Computed values

Formula  Space group  Case  Functional  Calculated VBM–CBM gap [eV]  experiment
LiGaS2  Pna21  (010) surface, 7.9 Å film  DFT-LDA  2.8  bulk LiGaS2 (orthorhombic Pna21): band gap 4.15 eV (single crystal, optical absorption)